Fe2CoB (I-4) was studied in r²SCAN, where its site magnetic moment (max.) equals 2.58 μB, its μ_0M_s equals 1.92 T, its Fermi-level spin polarization magnitude equals 43 % and its min(E$_{non}$-FM) − E$_{FM}$ equals 111 meV per magnetic atom.
Within r2SCAN+U, FeVO$_4$ (iron vanadium oxide) (C222$_1$, orthorhombic) is found to have a site magnetic moment (max.) of 3.78 μB, a μ_0M_s of 0.00 T and a min(E$_{non}$-FM) − E$_{FM}$ of -20 meV per magnetic atom. Experiment gives FeVO4 (P-1) an ordered moment of 4.51 μB (for Fe, the largest of three sites, along the ellipse's major axis, at 2 K, by neutron diffraction).
H6 Li3 Mn1 (R-3) was studied in r²SCAN, where its site magnetic moment (max.) equals 1.56 μB, its μ_0M_s equals 0.00 T and its min(E$_{non}$-FM) − E$_{FM}$ equals -3 meV per magnetic atom.
Ba3Cr2O8 (R-3m) was studied in r²SCAN (remark: the magnetic order is undecided), where its site magnetic moment (max.) equals 0.74 μB, its μ_0M_s equals 0.11 T, its Fermi-level spin polarization magnitude equals 100 % and its min(E$_{non}$-FM) − E$_{FM}$ equals 0.0 meV per magnetic atom.
Within r²SCAN, LaNi8 (C2/m) is found to have a site magnetic moment (max.) of 0.68 μB, a μ_0M_s of 0.40 T, a Fermi-level spin polarization magnitude of 62 % and a min(E$_{non}$-FM) − E$_{FM}$ of 12 meV per magnetic atom.
GdNi2Ir3 (P6/mmm) was studied in r²SCAN, where its site magnetic moment (max.) equals 7.03 μB, its μ_0M_s equals 0.85 T, its Fermi-level spin polarization magnitude equals 1 % and its min(E$_{non}$-FM) − E$_{FM}$ equals 3 meV per magnetic atom.
Co$_2$RuO$_4$ (cobalt ruthenium oxide) (Imma, orthorhombic) was studied in r²SCAN (remark: the magnetic order is undecided), where its site magnetic moment (max.) equals 2.34 μB, its μ_0M_s equals 0.00 T, its Fermi-level spin polarization magnitude equals 0.0 % and its min(E$_{non}$-FM) − E$_{FM}$ equals -1 meV per magnetic atom.
Within r2SCAN+rVV10, Li$_6$Co$_3$I$_{14}$ (lithium cobalt iodide) (P2/m, monoclinic) is found to have a site magnetic moment (max.) of 2.52 μB, a μ_0M_s of 0.00 T and a min(E$_{non}$-FM) − E$_{FM}$ of -15 meV per magnetic atom.